rev-vdW-DF2 run on Ca3SeTe2 [Immm] finished: lowest optical-branch frequency at the BZ center (negative for an imaginary mode) = 77.40 cm-1
PBEsol+D3(BJ) run on CSe2 [Cmce], at a pressure of 3 GPa finished: lowest optical-branch frequency at the BZ center (negative for an imaginary mode) = 60.68 cm-1
HSE06 run on Mn3ZnC [Pm-3m], +1.2% biaxial strain in the (110) plane finished: lowest optical-branch frequency at the BZ center (negative for an imaginary mode) = 132.2 cm-1
SevenNet-0 (machine-learned potential) run on MoGeO2 [R-3m], -1% [11-20] uniaxial strain finished: lowest optical-branch frequency at the BZ center (negative for an imaginary mode) = 66.13 cm-1
r2SCAN run on Mg2SiO4 [Cmc21], under biaxial strain of -1.2% in the (001) plane finished: lowest optical-branch frequency at the BZ center (negative for an imaginary mode) = 109.0 cm-1, average high-frequency dielectric constant = 3.070, directionally averaged long-wavelength refractive index = 1.752 [experiment: unstrained Mg2SiO4 (forsterite, Pnma): refractive index = 1.63 (at 589 nm, single listed value)]
r2SCAN run on hafnium silver sulfide HfAg3S4 [P-43m] finished: lowest optical-branch frequency at the BZ center (negative for an imaginary mode) = 32.82 cm-1
PBEsol run on α-Ge3N4, +2.4% [11-20] uniaxial strain finished: lowest optical-branch frequency at the BZ center (negative for an imaginary mode) = 111.5 cm-1, average high-frequency dielectric constant = 5.255, directionally averaged long-wavelength refractive index = 2.292 [experiment: unstrained Ge3N4 (Fd-3m): refractive index = 2.4 (Brillouin scattering combined with laser ultrasonics)]
PBEsol run on Li2NaBN2 [I4/mmm] (remark: doubtful: two programs disagree under PBEsol) finished: lowest optical-branch frequency at the BZ center (negative for an imaginary mode) = 78.95 cm-1
r2SCAN+D3(BJ) run on lithium zirconium chloride Li2ZrCl6 [R-3] finished: lowest optical-branch frequency at the BZ center (negative for an imaginary mode) = 95.08 cm-1
r2SCAN run on SrP2O6 [P-31m] finished: lowest optical-branch frequency at the BZ center (negative for an imaginary mode) = 134.2 cm-1, average high-frequency dielectric constant = 2.987, directionally averaged long-wavelength refractive index = 1.728, optical birefringence (extraordinary minus ordinary) = -0.052 [experiment: SrP2O6 (amorphous): refractive index = 1.5614 (at 546 nm)]
PBEsol run on wurtzite BeO [P63mc], -2% biaxial strain in the (10-10) plane finished: lowest optical-branch frequency at the BZ center (negative for an imaginary mode) = 322.6 cm-1, average high-frequency dielectric constant = 3.117, directionally averaged long-wavelength refractive index = 1.766 [experiment: unstrained BeO (P63mc): electronic permittivity = 2.95 (square of refractive index); unstrained BeO (hexagonal, P63mc): refractive index = 1.719 (293 K)]
r2SCAN run on beryllium zinc telluride BeZn3Te4 [R3m], sheared by +2.25% between the [1-100] and [0001] axes finished: lowest optical-branch frequency at the BZ center (negative for an imaginary mode) = 36.80 cm-1, average high-frequency dielectric constant = 7.577, directionally averaged long-wavelength refractive index = 2.753
PBEsol run on Hf-Nb-Ru compound Hf3Nb5Ru4 [I4/mmm] finished: lowest optical-branch frequency at the BZ center (negative for an imaginary mode) = 78.52 cm-1
PBEsol run on Pb4SnSTe4 [R3m] finished: lowest optical-branch frequency at the BZ center (negative for an imaginary mode) = 30.43 cm-1, mean κ_lat (T = 300 K) = 1.082 W/m·K, κL perpendicular to c at room temperature = 1.056 W/m·K, lattice thermal conductivity parallel to c (300 K) = 1.134 W/m·K, lattice thermal conductivity (κxx + κyy + κzz)/3 at room temperature with one isotope per element = 1.084 W/m·K
r2SCAN run on ordered Sn0.3Ge0.1Si0.6 [R3m] finished: lowest optical-branch frequency at the BZ center (negative for an imaginary mode) = 43.39 cm-1
r2SCAN run on KZrF5 [Immm], -1% biaxial strain in the (001) plane finished: lowest optical-branch frequency at the BZ center (negative for an imaginary mode) = 22.20 cm-1, average high-frequency dielectric constant = 1.883, directionally averaged long-wavelength refractive index = 1.372
r2SCAN run on barium nickel arsenide BaNiAs2 [Cmcm] finished: lowest optical-branch frequency at the BZ center (negative for an imaginary mode) = 33.05 cm-1
PBEsol run on rhombohedral NbKO3 [R3m], +1.5% [1-100] uniaxial strain finished: lowest optical-branch frequency at the BZ center (negative for an imaginary mode) = 145.4 cm-1, average high-frequency dielectric constant = 5.495, directionally averaged long-wavelength refractive index = 2.344 [experiment: unstrained NbKO3 (Amm2): electronic permittivity = 4.5 (single crystal, at 1060 nm, square of refractive index at 1.06 um), refractive index = 2.21 (single crystal)]
r2SCAN+rVV10 run on chromium gallium selenide CrGa2Se4 [P-3m1] finished: lowest optical-branch frequency at the BZ center (negative for an imaginary mode) = 13.19 cm-1
PET-MAD-S 1.6 (machine-learned potential) run on potassium sodium phosphide KNa2P [R3m] finished: lowest optical-branch frequency at the BZ center (negative for an imaginary mode) = 72.55 cm-1
PBEsol run on ordered InAs0.2Sb0.8 [I-4] finished: lowest optical-branch frequency at the BZ center (negative for an imaginary mode) = 47.26 cm-1
r2SCAN run on ZrMo2O8 [Pmn21], +1.6% biaxial strain in the (001) plane, other dimensions held finished: lowest optical-branch frequency at the BZ center (negative for an imaginary mode) = 41.22 cm-1, average high-frequency dielectric constant = 3.381, directionally averaged long-wavelength refractive index = 1.839
PBEsol run on rubidium tantalum fluoride RbTaF6 [Fm-3m], +2% [001] uniaxial strain finished: lowest optical-branch frequency at the BZ center (negative for an imaginary mode) = 18.88 cm-1, average high-frequency dielectric constant = 1.696, directionally averaged long-wavelength refractive index = 1.302, optical birefringence (extraordinary minus ordinary) = -0.003
r2SCAN run on Ga2NP [P3m1] finished: lowest optical-branch frequency at the BZ center (negative for an imaginary mode) = 70.13 cm-1